Calculated properties

Crystal & Symmetry & Theory & Mean atomic volume [Å³/atom] & experiment \\
\hline
ordered YSc$_{0.5}$Al$_{0.5}$N$_{2}$ & Cm & PET-OMat-S (machine-learned potential) & 15.2 & - \\
NbIrSi & Pnma & PET-OMAD-S (machine-learned potential) & 14.6 & volume = 14.76 Å³/atom (diffraction) \\
diamond-cubic Ge & Fd-3m & PBE & 23.9 & volume = 22.63 Å³/atom (diffraction) \\
double perovskite Ba2LiReO6 & Fm-3m & LDA & 12.7 & - \\
ThTe$_{2}$I$_{2}$ & C2/m & PET-OMat-S+D3(BJ) (machine-learned potential) & 38.4 & volume = 39.44 Å³/atom (diffraction) \\
galena (PbS) & Fm-3m & PET-OMat-S (machine-learned potential) & 27.0 & volume = 26.15 Å³/atom (diffraction) \\
SbGaSe$_{2}$Te & R3m & PBE+D4 & 25.3 & - \\
AlB$_{3}$P$_{4}$ & P-43m & CHGNet 0.3.0 (machine-learned potential) & 13.7 & - \\
ordered Ba$_{0.5}$Sr$_{0.5}$TiO$_{3}$ & P4/mmm & BLYP & 13.0 & - \\
Ga2Al2GeO8 & C2/m & PBEsol & 10.3 & - \\
Li$_{4}$NCl & R-3m & PBEsol & 12.3 & - \\
orthorhombic nickel monogermanide & - & MACE-MPA-0 (machine-learned potential) & 13.7 & volume = 13.40 Å³/atom (diffraction) \\